DFT results

Compound	Space group	System	Theory	Remark	Result	measured
rhombohedral PtBrCl(101̄1) surface	#166	-	r2SCAN+rVV10	-	ionisation energy 6.18 eV	-
tetragonal Ti₂TaGe₂(211) surface	#127	-	DFT (r2SCAN)	-	surface formation energy 1.94 J/m²	-
monoclinic Bi₂TeSe₆	#12	-	r2SCAN+D4	-	IP of the freestanding monolayer 5.94 eV; work function difference ΔΦ between the two faces of a free-standing layer 0.00 eV; calculated band gap increase from bulk to freestanding monolayer 0.00 eV; net magnetic moment per unit area of a freestanding monolayer 0 μB per nm²; energy per unit area required to peel a layer from the bulk 21.1 meV Å⁻²	-
Ta4N5	I4/m	(001) surface	DFT (PBEsol)	-	workfunction 3.14 eV	-
tetragonal Sc₁₆AgAl₄₇(001) surface	#139	-	DFT (r2SCAN)	-	surface formation energy 1.47 J/m²	-
tetragonal ScPd₇Si₂	#139	-	DFT (r2SCAN)	-	net magnetic moment μ 0.00 Bohr magnetons per atom	-
LiSc(SeO4)2	I-4	-	DFT (r2SCAN)	without LO-TO splitting	top zone-centre optical mode 840 cm^-1	-
orthorhombic La₂O₂(CO₃)	#40	-	DFT (r2SCAN)	-	cell volume per atom 14.4 Å³ per atom	-
B2 MnNi	Pm-3m	-	DFT (r2SCAN)	-	maximum local moment m_max 3.78 Bohr magnetons; magnetic polarization J 2.25 T; abs((N_↑ − N_↓)/(N_↑ + N_↓)) at EF 39 %; E(lowest non-FM order) − E(FM) 141 meV per magnetic atom	-
tetragonal Cu₂BeSiTe₄(001) surface	#121	-	DFT (r2SCAN)	-	surface formation energy 0.47 J/m²	-
cubic Ti(CO₃)₂	#205	-	derived from HSE06, and from the study of self-trapping (r2SCAN+rVV10, with the carrier's self-interaction removed), with any spin-orbit correction	-	calculated conduction band minimum relative to the small hole polaron level, with any spin-orbit correction to Eg 2.18 eV	-
rhombohedral CdGa₄P₄S(112̄3) surface	#160	-	DFT (r2SCAN)	may be polar	surface formation energy 0.98 J/m²	-
triclinic Hf₄ZrC₄(103) surface	#2	-	DFT (r2SCAN)	-	workfunction 3.48 eV	-
Ta3Al	Pm-3n	(211) surface	RPBE	-	Ead of N using RPBE -2.90 eV	-
tetragonal Ta₄Ir	#87	-	DFT (r2SCAN)	-	cell volume per atom 17.1 Å³ per atom	-
orthorhombic ordered Mg₀.₅Zn₀.₅O	#33	-	DFT (r2SCAN)	-	self-trapping energy for holes 0.22 eV; depth of the in-gap state of the self-trapped hole 0.76 eV	-
monoclinic Pd₅Au₅In₂(201̄) surface	#12	-	DFT (r2SCAN)	-	workfunction 4.49 eV	-
tetragonal KMgSb	#129	-	the study of doping limits (r2SCAN, against HSE06's band edges)	-	n-type doping limit below the conduction band minimum -0.121 eV; p-type pinning level E_pin − E_VBM -0.59 eV	-
orthorhombic La₃ZnO(101) surface	#74	-	DFT (r2SCAN)	-	adsorption energy of intact NH₃ (r²SCAN) -0.78 eV	-
double perovskite LiLa₂RuO₆	-	neutral missing O atom, O-rich	DFT (r2SCAN)	-	formation enthalpy 4.06 eV	-
monoclinic Sc₂Ti₂N₃	#12	Pd at an interstitial site	DFT (r2SCAN)	-	interstitial palladium binding energy -2.76 eV; relaxation volume Ω_rel of an interstitial palladium atom 16.7 Å³; change in the cell's net magnetic moment due to a single palladium interstitial 0.00 Bohr magnetons	-
triclinic BaLa₇Mg₅Nb₃O₂₄	#1	-	hybrid DFT (HSE06)	-	ΔEf -3.20 eV atom⁻¹	-
orthorhombic Ti₂NbAl(110) surface	#63	-	RPBE	on (110), next to Al, Nb and Ti	RPBE energy barrier for N₂ dissociation from the molecularly adsorbed state 0.99 eV; RPBE energy of N₂ fragments coadsorbed on neighboring sites -2.99 eV	-
half-Heusler LiMgSb	-	-	DFT (r2SCAN)	-	donor level depth EC − ED (hydrogenic model) 29.8 meV; donor Bohr radius 19.2 Å; ε_static (point-charge screening) 12.4	-
rhombohedral CdInPS	#160	Co dopant on an In site	r2SCAN+rVV10, against HSE06's band edges	-	donor level below the CBM 1.46 eV; defect acceptor level above the valence band edge 0.58 eV; deepest defect transition level, from the nearer of the VBM and CBM 0.58 eV; peak emission energy Eem of the defect 0.82 eV; classical barrier for nonradiative carrier capture 0.93 eV	-
La2Ni3Rh	R-3m	-	DFT (r2SCAN)	-	net magnetic moment μ 0.00 Bohr magnetons per atom	-
pyrochlore Hg₂Ru₂O₇	-	-	r2SCAN+rVV10	-	calculated VBM–CBM gap 0.06 eV	-
Cu2InAlSeS3	P1	-	DFT (r2SCAN)	-	ΔEf -0.76 eV atom⁻¹	-
Ca3Ga3NbSi2O14	P321	neutral O vacancy	DFT (r2SCAN)	-	change in total supercell magnetisation on introducing a vacancy 0.00 Bohr magnetons	-
Sb4Se3S3	Pmc21	-	hybrid DFT (HSE06)	-	calculated VBM–CBM gap 1.49 eV	Sb4Se3S3 (alloy, Pnma): band gap = 1.33 eV (nanostructure, optical absorption)
ZnHfN2	Pna21	(100) surface	DFT (r2SCAN)	-	surface formation energy 1.78 J/m²	-
monoclinic MnSn₂I₆	#12	-	optB88-vdW	-	maximum local moment m_max 4.39 Bohr magnetons; magnetic polarization J 0.00 T; E(lowest non-FM order) − E(FM) -11 meV per magnetic atom	-